Computed values

zincblende zinc oxide, -3% uniaxial strain along [111] | Tersoff (force field) (remark: without LO-TO splitting) | highest-frequency Γ mode without LO–TO splitting: 665 cm^-1; vs expt.: ZnO (P63mc): highest zone-centre phonon = 552 cm⁻¹ (the silent B1 mode, at 10 K, by inelastic neutron scattering, on a single crystal)
manganese(II) chloride (C2/m), -1.2% biaxial strain in the (001) plane | DFT (LDA) | total magnetic moment per atom: 0.00 Bohr magnetons per atom
TaNbV (Imma), -1.5% biaxial strain in the (001) plane | PET-OMat-S (machine-learned potential) | cell volume per atom: 16.9 Å3/atom
InGa3S4 (P3m1), -1.5% uniaxial strain along [1-100] | DFT (LDA) | strain energy: 1.459 meV/atom | longitudinal stress in uniaxial tension (+) or compression (−): -1.460 GPa
ZrSi7C8 (P3m1) | WC (remark: doubtful: it includes the strain energy of another functional's geometry) | ΔHf: -0.16 eV per atom
TaNb2VO10 (Amm2) | DFT-PBE | calculated band gap: 1.89 eV
BaCaTi2O6 (Cmcm) | LAK | ΔHf: -3.42 eV per atom
RbBr (Pm-3m), -2% biaxial strain in the (001) plane | PET-OMat-S+D3(BJ) (machine-learned potential) | strain energy: 3.626 meV/atom | mean in-plane normal stress in the tension-positive convention: -0.864 GPa